{"compound": "TiPtSe2Te2", "space_group": "Cm", "system": "nanosheet, 3 ML", "method": "r2SCAN+D3(BJ)", "remark": "doubtful: the gap is so narrow that the bands may be crossed or inverted", "calculated smallest direct gap [eV]": 0.561}
{"compound": "(100) ScInO3 surface", "space_group": "C2/m", "system": "5.8 Å thick film", "method": "DFT-PBEsol", "calculated smallest direct gap [eV]": 2.797}
{"compound": "Hf2SnS3Se3", "space_group": "Cm", "method": "PBE0@PBE", "calculated smallest direct gap [eV]": 2.274}
{"compound": "CdSbSe3", "space_group": "C2/m", "method": "PBE+D4", "calculated smallest direct gap [eV]": 0.649}
{"compound": "(001) Cu2S surface", "space_group": "P4_32_12", "system": "5.2 Å thick film", "method": "DFT-HSE06", "calculated smallest direct gap [eV]": 2.978, "measured": "Cu2S (γ): smallest direct gap = 1.83 eV (film, 300 K, transmission and reflection)"}
{"compound": "ZrGeO4", "space_group": "I41/a", "system": "(001) surface, 5.3 Å film", "method": "HSE06@PBE", "calculated smallest direct gap [eV]": 5.463}
{"compound": "CdPb3O4", "space_group": "P4mm", "system": "nanosheet, 1-layer", "method": "HSE06@PBE", "calculated smallest direct gap [eV]": 2.715}
{"compound": "(10-10) wurtzite GaN surface", "space_group": "P6_3mc", "system": "8.4 Å thick film", "method": "DFT-PBEsol", "calculated smallest direct gap [eV]": 1.524, "measured": "bulk GaN (P63mc): band gap = 3.4 eV (bulk)"}
{"compound": "ordered In0.5Al0.5N", "space_group": "I-42d", "method": "DFT-HSE06", "calculated smallest direct gap [eV]": 2.720, "measured": "In0.5Al0.5N (alloy, wurtzite, P63mc): optical gap = 2.56 eV (film, sputtered on sapphire, degenerate n-type 10^20-10^21 cm-3, Burstein-Moss shifted)"}
{"compound": "(11-20) ordered K0.8Na0.2Cl surface", "space_group": "R-3m", "system": "4.4 Å thick film", "method": "DFT-PBE", "calculated smallest direct gap [eV]": 4.527}
{"compound": "(010) BaAg2SnS4 surface", "space_group": "I222", "system": "7.1 Å thick film", "method": "HSEsol", "calculated smallest direct gap [eV]": 2.687}
{"compound": "YbH2", "space_group": "Pnma", "system": "(110) surface, 7.4 Å film", "method": "DFT-HSE06", "remark": "4f levels left out", "calculated smallest direct gap [eV]": 3.673}
{"compound": "(11-20) ordered AlAs0.5Sb0.5 surface", "space_group": "P3m1", "system": "8.4 Å thick film", "method": "HSEsol", "calculated smallest direct gap [eV]": 1.990}
{"compound": "(001) gamma-SnF2 surface", "system": "10.2 Å thick film", "method": "DFT-HSE06", "calculated smallest direct gap [eV]": 3.930}
{"compound": "ZrO2", "system": "(101) film, about 15 Å thick, with Se for the outermost O", "method": "HSE06@PBE", "calculated smallest direct gap [eV]": 2.423}
{"compound": "(11-20) 2H-SiC surface", "system": "d_slab = 4.6 Å, hydrogen termination", "method": "HSE06@PBE", "calculated smallest direct gap [eV]": 4.731, "measured": "bulk SiC (3C, F-43m): smallest direct gap = 6.0 eV (298 K)"}
{"compound": "(11-20) Cd2AsCl surface", "space_group": "R3m", "system": "6.6 Å thick film", "method": "PBE+D3(BJ)", "calculated smallest direct gap [eV]": 1.320}
{"compound": "SnSiO4", "space_group": "P21212", "system": "(010) surface, 7.4 Å film", "method": "WC", "calculated smallest direct gap [eV]": 1.636}
{"compound": "ordered Ga0.5Al0.5N", "system": "(11-20) surface slab, ca. 8 Å thick, outermost gallium exchanged for boron", "method": "DFT-PBE", "calculated smallest direct gap [eV]": 2.093}
{"compound": "In3PAsSb", "space_group": "Imm2", "method": "DFT-HSE06", "calculated smallest direct gap [eV]": 0.719}
{"compound": "(100) LiAgF2 surface", "space_group": "Pmn2_1", "system": "9.4 Å thick film", "method": "HSEsol", "calculated smallest direct gap [eV]": 3.271}
{"compound": "(11-20) Pb2SnCd2S5 surface", "space_group": "R3m", "system": "8.0 Å thick film", "method": "HSE03", "calculated smallest direct gap [eV]": 1.844}
{"compound": "BaH2", "space_group": "Pnma", "system": "(100) surface, 9.9 Å film", "method": "HSE06@PBE", "calculated smallest direct gap [eV]": 4.037}
{"compound": "(010) MgZn2SeTe2 surface", "space_group": "Imm2", "system": "6.4 Å thick film", "method": "DFT-PBE", "calculated smallest direct gap [eV]": 1.499}
{"compound": "Sb4S3Te3", "space_group": "Cm", "system": "sheet, 1 layer", "method": "DFT (LDA)", "calculated smallest direct gap [eV]": 1.009}
{"compound": "Sn3S2Se4", "space_group": "Cm", "system": "nanosheet, 1-layer", "method": "HSE06@PBE", "calculated smallest direct gap [eV]": 1.485}
{"compound": "(001) cubic Na3SbS4 surface", "system": "17.8 Å thick film", "method": "DFT (LDA)", "calculated smallest direct gap [eV]": 1.829}
{"compound": "(10-10) InAlO3 surface", "space_group": "P6_3/mmc", "system": "11.3 Å thick film", "method": "HSE06@PBE", "calculated smallest direct gap [eV]": 3.027}
{"compound": "rutile GeO2", "space_group": "P42/mnm", "method": "PBE+D3(BJ)", "calculated smallest direct gap [eV]": 1.011, "measured": "band gap = 4.68 eV (rutile)"}
{"compound": "(010) YInScAlN4 surface", "space_group": "Cm", "system": "5.3 Å thick film", "method": "DFT-PBE", "calculated smallest direct gap [eV]": 0.873}
{"compound": "BiSbSe2Te", "space_group": "R3m", "system": "nanosheet, 3 ML", "method": "HSE06@PBE", "calculated smallest direct gap [eV]": 0.848, "measured": "bulk BiSbSe2Te (alloy, R-3m): band gap = 0.26 eV (5 K, onset of infrared transmittance)"}
{"compound": "ordered GaTe0.5Se0.5", "space_group": "P3m1", "method": "HSEsol", "calculated smallest direct gap [eV]": 0.879, "measured": "GaTe0.5Se0.5 (alloy, monoclinic, C2/m): band gap = 1.8 eV (nanostructure, photoluminescence)"}